Simulation summary

At the DFT-r2SCAN level, tetragonal CuZr2Sb3 in P-4m2 shows an average volume per atom of 22.2 Å3/atom. In the lab, it shows a volume of 22.51 Å³/atom (diffraction).
According to r2SCAN+U, monoclinic Mo2Cs2O7 in C2/c has an average volume per atom of 22.0 Å3/atom. As measured, Mo2Cs2O7 (P21/c) has a volume of 19.39 Å³/atom (293 K, diffraction).
At the DFT-PBE level, orthorhombic Li3SbS4 in Pmn2_1 shows an average volume per atom of 22.4 Å3/atom.
According to DFT-r2SCAN, rhombohedral Nb2CdLi3O4 in R-3m has an average volume per atom of 11.4 Å3/atom.